| formula | symmetry | system | measured | theory | remark | result |
|---|---|---|---|---|---|---|
| trigonal TaNb6WC4 | P3m1, no. 156 | biaxially strained by +0.5% in the (0001) plane | - | DFT-PBEsol | - | average DOS within approximately ±0.4 eV of the Fermi level 0.453 states/eV per atom; energy difference ΔE with respect to the unstrained lattice 1.183 meV/atom; average in-plane stress (σxx + σyy)/2 (tensile > 0) 2.577 GPa |
| tetragonal Ti2Fe2Rh2GaAl | P-4m2, no. 115 | shear strain of +6.75% between the [100] and [001] directions | - | PET-OMat-S+D3(BJ) (machine-learned potential) | - | energy difference ΔE with respect to the unstrained lattice 21.79 meV/atom; shear stress 8.070 GPa |
| K2CdZnF6 | Fm-3m | on the lattice of Rb2CdZnF6 | - | optB88-vdW | - | Poisson's ratio (Voigt–Reuss–Hill average) 0.299; polycrystalline longitudinal elastic wave velocity vl 5.222 km/s; transverse sound velocity vt of the polycrystalline aggregate 2.797 km/s; Debye temperature (elastic) 369.9 K |
| Na4SrCO | P-6m2 | - | - | MACE-MPA-0 (machine-learned potential) | - | atomic volume 22.0 Å³/atom |
| Ca4P2BrI | R-3m | - | - | DFT-r2SCAN | - | atomic volume 28.5 Å³/atom |
| beta-BeO | - | -2% uniaxial strain parallel to [100] | - | Tersoff (force field) | doubtful: the cell isn't fully relaxed | energy difference ΔE with respect to the unstrained lattice 3.719 meV/atom; applied uniaxial stress (σ > 0 for tension) -7.100 GPa |
| CoCu3 | P4/nmm | - | - | HISS | - | average DOS within approximately ±0.2 eV of the Fermi level 0.269 states/eV per atom; spin polarization near the Fermi level -23.87 % |
| CoSb2-type IrN2 | - | -2.25% (100) biaxial strain, out-of-plane dimension fixed | - | DFT-HSE06 | doubtful | direction-averaged hole mass mh (harmonic mean) 0.405 m_0 |
| orthorhombic Cs2FeSe2 | Ibam, no. 72 | - | - | DFT-PBEsol | - | E_form -0.80 eV atom⁻¹ |
| tetragonal SrMoFeP2 | I-4m2, no. 119 | parallel spin alignment | - | DFT-HSE06 | - | net magnetic moment μ 0.55 μB per atom |
| monoclinic C14H24N2NiO15P4 | C2/c, no. 15 | biaxially strained by +2% in the (001) plane | - | DFT-r2SCAN | - | largest atomic spin magnetic moment 1.687 Bohr magnetons |
| monoclinic TaPt2S3Se3 | Cm, no. 8 | biaxially strained by +3.6% in the (100) plane | - | rev-vdW-DF2 | - | atomic volume 21.0 Å³/atom |
| Nb2NiAl3 | R-3m | - | - | DFT-PBEsol | - | E_form -0.50 eV atom⁻¹ |
| Lu2CCl2 | R-3m | at 3 GPa | - | HSE06+D3 | - | calculated minimum vertical band gap 1.840 eV; direction-averaged hole mass mh (harmonic mean) 0.872 m_0 |
| monoclinic SOI2 | P21/m, no. 11 | - | - | HSE06+D3(BJ) | - | calculated minimum vertical band gap 2.070 eV |
| triclinic NO2 | P-1, no. 2 | at a pressure of 3 GPa | NO2 (P21/c) at ambient pressure: volume = 13.54 Å³/atom (228 K, diffraction) | rVV10 | - | atomic volume 11.2 Å³/atom |